Calculated properties

Q: What does an independent-particle absorption spectrum (r2SCAN+rVV10, shifted to HSE06's gap) give for AlLiCs2Cl6 (space group Fm-3m, no. 225) (gap: HSE06, wavelength: 589, thickness: 500)?
A: The Abbe no. is 50.0.

Task: estimate the r2SCAN+D4 result for Hg2SO4 (space group P2/c).
Answer: calculated E_g^dir 3.22 eV

Q: What does r2SCAN give for Ta3KS6 (space group P-62m, no. 189)?
A: The photon-energy span of the optically clear window above the lowest-lying plasmon mode is 1.29 eV, the width of the hyperbolic energy window is 0.75 eV, the CIELAB chroma is 9, the CIELAB L* is 54, the colour coordinate a* is 2 and the b* component in CIE L*a*b* color space is -9.

Task: estimate the r2SCAN, for the best-conducting or the mean polarisation result for Sn2Li (space group P4/mmm, no. 123).
Answer: energy of the lowest-lying plasmon mode for the most conducting or the mean polarization 13.72 eV

Q: What does PBEsol, for the best-conducting or the mean polarisation give for ThPtP (space group P-6m2) (wavelength: 633, thickness: 10)?
A: The threshold energy for interband transitions to give ε″ = 1 (most conductive or averaged polarisation) is 0.92 eV.

Task: estimate the r2SCAN, from the Fermi surface result for Al3Pt5 (space group Pbam, no. 55).
Answer: average plasma frequency 3.65 eV

Q: What does r2SCAN+D4 give for AlSbO3 (space group P-31m)?
A: The calculated electronic band gap is 3.72 eV.

Q: What does linear response in PBEsol give for Ti2NbB2 (space group P4/mbm)?
A: The EPC constant λ is 0.56.

Task: estimate the r2SCAN result for TaTiH4 (space group I4_1/amd, no. 141).
Answer: net spin moment 0.00 μB per atom

Q: What does r2SCAN+rVV10 give for Li5KSe3 (space group Amm2, no. 38)?
A: The mean atomic volume is 20.1 Å^3/atom.

Q: What does r2SCAN+rVV10 give for antifluorite potassium monoxide?
A: The net spin moment is 0.00 μB per atom.

Task: estimate the HSE06 result for Pb3MgNb2O9 (lead magnoniobate) (space group Cmmm, no. 65).
Answer: calculated electronic band gap 3.03 eV
Experimentally, Pb3MgNb2O9 (alloy, Pm-3m) has a band gap of 3.41 eV (spectroscopic ellipsometry).

Q: What does r2SCAN give for LaZrZn2 (space group P4/mmm)?
A: The E_form is -0.27 eV/atom.

Q: What does PBE give for KAuGeH (space group P3m1)?
A: The E_form is -0.22 eV/atom.

Task: estimate the optB86b-vdW result for HgC2N3 (space group P-1, no. 2).
Answer: E_form 0.41 eV/atom

Q: What does rev-vdW-DF2 give for skippenite (Bi2TeSe2) (space group R-3m, no. 166)?
A: The ρ_calc is 7.57 g/cm^3 and the signed distance to the hull of all other phases (positive above) is 37 meV atom⁻¹.
Measurements on it find a density of 7.94 g/cm³ (tetradymite structure, from X-ray cell).